Compound, Symmetry, Case, Theory, Remark, Result, experiment
SnHfO3, R3m, -, PET-OMAD-S+D3(BJ) (machine-learned potential), -, "average lattice thermal conductivity at 300 K 4.523 W m-1 K-1; lattice thermal conductivity perpendicular to the c axis at 300 K 5.016 W m-1 K-1; c-axis κ_lat at 300 K 3.536 W m-1 K-1; isotopically pure lattice thermal conductivity κ_pure at 300 K, averaged over x, y and z 4.547 W m-1 K-1", -
Cu2ZnGeTe4, I-42m, -, PET-OMat-S (machine-learned potential), -, "average lattice thermal conductivity at 300 K 7.424 W m-1 K-1; lattice thermal conductivity perpendicular to the c axis at 300 K 7.800 W m-1 K-1; c-axis κ_lat at 300 K 6.674 W m-1 K-1; isotopically pure lattice thermal conductivity κ_pure at 300 K, averaged over x, y and z 7.592 W m-1 K-1", "thermal conductivity 3.8 W/(m K) (295 K, less the electrons' part, room-temperature lattice conductivity)"
Hf3TiO8, C2/m, -, r²SCAN, doubtful: two programs disagree under PBEsol, "average lattice thermal conductivity at 300 K 7.312 W m-1 K-1; isotopically pure lattice thermal conductivity κ_pure at 300 K, averaged over x, y and z 7.330 W m-1 K-1", -
MgZrN2, R-3m, ε_biax = -3% in the (0001) plane, PET-OMat-S (machine-learned potential), -, "average lattice thermal conductivity at 300 K 21.75 W m-1 K-1; lattice thermal conductivity perpendicular to the c axis at 300 K 25.59 W m-1 K-1; c-axis κ_lat at 300 K 14.07 W m-1 K-1; isotopically pure lattice thermal conductivity κ_pure at 300 K, averaged over x, y and z 22.80 W m-1 K-1", -
zincblende gallium mononitride, F-43m, -, PBEsol, -, "average lattice thermal conductivity at 300 K 206.7 W m-1 K-1; isotopically pure lattice thermal conductivity κ_pure at 300 K, averaged over x, y and z 289.7 W m-1 K-1", "GaN (phase not stated): thermal conductivity 2.3 W/(cm K), or 230 W/(m K) (single crystal, approximate value, dislocation density below mid 10^6)"
Mg2Sc3AlO8, R-3m, -, r²SCAN, -, "average lattice thermal conductivity at 300 K 19.98 W m-1 K-1; lattice thermal conductivity perpendicular to the c axis at 300 K 20.38 W m-1 K-1; c-axis κ_lat at 300 K 19.17 W m-1 K-1; isotopically pure lattice thermal conductivity κ_pure at 300 K, averaged over x, y and z 20.09 W m-1 K-1", -
wurtzite gallium monoarsenide, P63mc, ε_biax = -0.5% in the (11-20) plane, PBEsol, doubtful: two programs disagree under PBEsol, "average lattice thermal conductivity at 300 K 33.03 W m-1 K-1; c-axis κ_lat at 300 K 33.74 W m-1 K-1; isotopically pure lattice thermal conductivity κ_pure at 300 K, averaged over x, y and z 33.60 W m-1 K-1", unstrained GaAs (F-43m): thermal conductivity 0.46 W/(cm K) (high resistivity)
zincblende cadmium(II) telluride, -, -, r²SCAN, -, "average lattice thermal conductivity at 300 K 6.376 W m-1 K-1; isotopically pure lattice thermal conductivity κ_pure at 300 K, averaged over x, y and z 6.512 W m-1 K-1", thermal conductivity 7.5 W/(m K) (300 K)
ZnCd3S4, P63mc, -, PET-OMat-S (machine-learned potential), -, "average lattice thermal conductivity at 300 K 9.029 W m-1 K-1; lattice thermal conductivity perpendicular to the c axis at 300 K 8.530 W m-1 K-1; c-axis κ_lat at 300 K 10.03 W m-1 K-1; isotopically pure lattice thermal conductivity κ_pure at 300 K, averaged over x, y and z 9.445 W m-1 K-1", -
antifluorite disodium telluride, -, -, r²SCAN, -, "average lattice thermal conductivity at 300 K 4.488 W m-1 K-1; isotopically pure lattice thermal conductivity κ_pure at 300 K, averaged over x, y and z 4.532 W m-1 K-1", -
B3N2P, I-4m2, -1.5% biaxial strain in the (110) plane, PBEsol, doubtful, "average lattice thermal conductivity at 300 K 230.7 W m-1 K-1; lattice thermal conductivity perpendicular to the c axis at 300 K 257.0 W m-1 K-1; isotopically pure lattice thermal conductivity κ_pure at 300 K, averaged over x, y and z 256.0 W m-1 K-1", -
zinc-blende ZnSe, F-43m, -, r²SCAN, -, "average lattice thermal conductivity at 300 K 19.73 W m-1 K-1; isotopically pure lattice thermal conductivity κ_pure at 300 K, averaged over x, y and z 20.99 W m-1 K-1", thermal conductivity 19 W/(m K) (sphalerite)
GeSi2, I41/amd, [100] axis strained uniaxially by -2%, PET-OMat-S (machine-learned potential), -, "average lattice thermal conductivity at 300 K 61.39 W m-1 K-1; lattice thermal conductivity perpendicular to the c axis at 300 K 70.41 W m-1 K-1; c-axis κ_lat at 300 K 43.37 W m-1 K-1; isotopically pure lattice thermal conductivity κ_pure at 300 K, averaged over x, y and z 71.01 W m-1 K-1", -
BiCuSeO, P4/nmm, at a pressure of 12 GPa, PBEsol, doubtful, "average lattice thermal conductivity at 300 K 4.100 W m-1 K-1; lattice thermal conductivity perpendicular to the c axis at 300 K 4.746 W m-1 K-1; c-axis κ_lat at 300 K 2.807 W m-1 K-1; isotopically pure lattice thermal conductivity κ_pure at 300 K, averaged over x, y and z 4.113 W m-1 K-1", "BiCuSeO (P4/nmm): thermal conductivity 0.9 W/(m K) (298 K, undoped, total); BiCuSeO (P4/nmm) at ambient pressure: thermal conductivity 0.99 W/(m K)"
BeCd3Te4, Pmm2, -, PET-MAD-S 1.6 (machine-learned potential), -, "average lattice thermal conductivity at 300 K 4.354 W m-1 K-1; isotopically pure lattice thermal conductivity κ_pure at 300 K, averaged over x, y and z 4.434 W m-1 K-1", -
BeZnTe2, P3m1, -, r²SCAN, -, "average lattice thermal conductivity at 300 K 20.51 W m-1 K-1; lattice thermal conductivity perpendicular to the c axis at 300 K 22.16 W m-1 K-1; c-axis κ_lat at 300 K 17.21 W m-1 K-1; isotopically pure lattice thermal conductivity κ_pure at 300 K, averaged over x, y and z 22.33 W m-1 K-1", -
wurtzite boron nitride, -, -, PBEsol, -, "average lattice thermal conductivity at 300 K 714.1 W m-1 K-1; lattice thermal conductivity perpendicular to the c axis at 300 K 728.4 W m-1 K-1; c-axis κ_lat at 300 K 685.5 W m-1 K-1; isotopically pure lattice thermal conductivity κ_pure at 300 K, averaged over x, y and z 1331 W m-1 K-1", "BN (hexagonal, P63/mmc): thermal conductivity 400 W/(m K) (in the basal plane, 298 K, bulk, approximate), thermal conductivity 3 W/(m K) (along c, approximate value); BN (phase not stated): thermal conductivity 60 W/(m K) (ceramic, 298 to 373 K)"
fluorite calcium difluoride, -, [111] axis strained uniaxially by -2.25%, PET-OMAD-S (machine-learned potential), -, "average lattice thermal conductivity at 300 K 9.333 W m-1 K-1; lattice thermal conductivity perpendicular to the c axis at 300 K 8.534 W m-1 K-1; c-axis κ_lat at 300 K 10.93 W m-1 K-1; isotopically pure lattice thermal conductivity κ_pure at 300 K, averaged over x, y and z 9.380 W m-1 K-1", "unstrained CaF2 (Fm-3m): thermal conductivity 9.5 W/(m K) (298 K), thermal conductivity 10 W/(m K) (300 K); unstrained CaF2 (cubic, Fm-3m): thermal conductivity 10 W/(m K)"
Mg2SSe, R-3m, -, PET-OMat-S (machine-learned potential), -, "average lattice thermal conductivity at 300 K 4.544 W m-1 K-1; lattice thermal conductivity perpendicular to the c axis at 300 K 4.392 W m-1 K-1; c-axis κ_lat at 300 K 4.849 W m-1 K-1; isotopically pure lattice thermal conductivity κ_pure at 300 K, averaged over x, y and z 4.647 W m-1 K-1", -
beta-cristobalite-type GeO2, I-42d, +1% biaxial strain in the (001) plane, PET-OMat-S (machine-learned potential), -, "average lattice thermal conductivity at 300 K 16.06 W m-1 K-1; lattice thermal conductivity perpendicular to the c axis at 300 K 17.89 W m-1 K-1; c-axis κ_lat at 300 K 12.40 W m-1 K-1; isotopically pure lattice thermal conductivity κ_pure at 300 K, averaged over x, y and z 16.43 W m-1 K-1", "GeO2 (P42/mnm): thermal conductivity 52.9 W/(m K) (film, 1100 nm, along c, 300 K, time-domain thermoreflectance)"
GeSiC2, P-6m2, [1-100] axis strained uniaxially by +0.5%, PET-OMAD-S+D3(BJ) (machine-learned potential), -, "average lattice thermal conductivity at 300 K 37.24 W m-1 K-1; lattice thermal conductivity perpendicular to the c axis at 300 K 54.74 W m-1 K-1; c-axis κ_lat at 300 K 2.257 W m-1 K-1; isotopically pure lattice thermal conductivity κ_pure at 300 K, averaged over x, y and z 39.13 W m-1 K-1", -
bismuth oxyselenide (Bi2O2Se), I4/mmm, -, r²SCAN, doubtful: two programs disagree under PBEsol, "average lattice thermal conductivity at 300 K 1.804 W m-1 K-1; lattice thermal conductivity perpendicular to the c axis at 300 K 2.198 W m-1 K-1; c-axis κ_lat at 300 K 1.017 W m-1 K-1; isotopically pure lattice thermal conductivity κ_pure at 300 K, averaged over x, y and z 1.810 W m-1 K-1", "thermal conductivity 1 W/(m K) (polycrystal, 295 K, measured total), thermal conductivity 1.74 W/(m K) (single crystal, in the basal plane, 300 K, frequency-domain thermoreflectance), thermal conductivity 0.92 W/(m K) (single crystal, along c, 300 K, frequency-domain thermoreflectance)"
Mg3Cd2O5, Immm, -, PET-OMAD-S (machine-learned potential), -, "average lattice thermal conductivity at 300 K 6.824 W m-1 K-1; isotopically pure lattice thermal conductivity κ_pure at 300 K, averaged over x, y and z 6.929 W m-1 K-1", -
silver aluminum ditelluride (AgAlTe2), I-42d, at a pressure of 4 GPa, PET-MAD-S 1.6+D3(BJ) (machine-learned potential), -, "average lattice thermal conductivity at 300 K 0.772 W m-1 K-1; lattice thermal conductivity perpendicular to the c axis at 300 K 0.811 W m-1 K-1; c-axis κ_lat at 300 K 0.695 W m-1 K-1; isotopically pure lattice thermal conductivity κ_pure at 300 K, averaged over x, y and z 0.775 W m-1 K-1", -